Calculated properties

With r2SCAN+rVV10, we obtain for rhombohedral Li2V5F12 (R-3) a volume of 12 Å³ per atom. Calculations on MgAuAs (P63mc) with DFT-r2SCAN yield a volume of 20 Å³ per atom. With DFT-PBE, we obtain for tetragonal Cs2Ge2SiSe5 (P-421m) a volume of 38 Å³ per atom. With DFT-r2SCAN, we obtain for tetragonal Li2NiN (P4/mmm) a volume of 14 Å³ per atom. Calculations on Cs2NaMoBr6 (Fm-3m) with r2SCAN+rVV10 yield a volume of 32 Å³ per atom. Calculations on Ge2H3ICl2 (P1) with rev-vdW-DF2 yield a volume of 23 Å³ per atom. In experiments on Cs3AlF6 (Fm-3m), the volume is 20.26 Å³/atom (diffraction). Calculations on cubic cesium hexafluoroaluminate (Fm-3m) with DFT-r2SCAN yield a volume of 20 Å³ per atom. With DFT-PBE, we obtain for Rb4Mn3Cl12 (Cmmm) a volume of 28 Å³ per atom. Calculations on monoclinic Co3O2F4 (C2/m) with DFT-r2SCAN yield a volume of 11 Å³ per atom. With DFT-PBE, we obtain for orthorhombic NdIrGe (Pnma) a volume of 20 Å³ per atom. Calculations on orthorhombic KCuMn3S4 (Ima2) (NSP calculation) with DFT-PBE yield a volume of 20 Å³ per atom. Calculations on orthorhombic RbCuZrTe3 (Cmcm) with DFT-r2SCAN yield a volume of 31 Å³ per atom. With r2SCAN+rVV10, we obtain for tetragonal ordered Ba0.5Sr0.5O2 (P4/mmm) a volume of 15 Å³ per atom. With r2SCAN+U, we obtain for rhombohedral lutetium chromite (R3c) a volume of 11 Å³ per atom. With DFT-r2SCAN, we obtain for cubic lead manganite (Fd-3m) a volume of 12 Å³ per atom. Calculations on monoclinic CsMoF4 (C2) with DFT-r2SCAN yield a volume of 21 Å³ per atom. Calculations on Cs3K(O2)2 (Pm) with DFT-r2SCAN yield a volume of 25 Å³ per atom. With DFT-HSE06, we obtain for tetragonal BeB2O4 (I-42d) a volume of 7 Å³ per atom. Calculations on rhombohedral strontium fluoroiodide (R-3m) with rev-vdW-DF2 yield a volume of 29 Å³ per atom. With DFT-r2SCAN, we obtain for monoclinic Mg2AlO2(BO3) (P2/m) a volume of 9 Å³ per atom. Calculations on tetragonal ZrGeAs (P4/nmm) with DFT-r2SCAN yield a volume of 19 Å³ per atom. With DFT-r2SCAN, we obtain for tetragonal Rh3Zn4 (I4/mmm) a volume of 13 Å³ per atom. With DFT-r2SCAN, we obtain for hexagonal RbNa(NO3)2 (P-6m2) a volume of 15 Å³ per atom. Calculations on EuZr(BO3)2 (R-3c) with DFT-r2SCAN yield a volume of 12 Å³ per atom. Calculations on tetragonal KCr2Te2 (I4/mmm) with DFT-PBE yield a volume of 28 Å³ per atom. Calculations on HgAu2Se2 (Cmce) with DFT-r2SCAN yield a volume of 27 Å³ per atom. Calculations on cubic PtGeAs (P213) with DFT-r2SCAN yield a volume of 18 Å³ per atom. Calculations on orthorhombic WICl2 (Cmcm) with r2SCAN+U+rVV10 yield a volume of 30 Å³ per atom. Calculations on tetragonal MnCu3Ge2 (P4mm) with r2SCAN+rVV10 yield a volume of 14 Å³ per atom. Calculations on B2 RhZn with DFT-PBE yield a volume of 14 Å³ per atom. With DFT-r2SCAN, we obtain for tetragonal Hf2Co2SbAs (I-42d) a volume of 17 Å³ per atom. Calculations on triclinic CdAsO2Br (P1) with HSE06+D3 yield a volume of 19 Å³ per atom.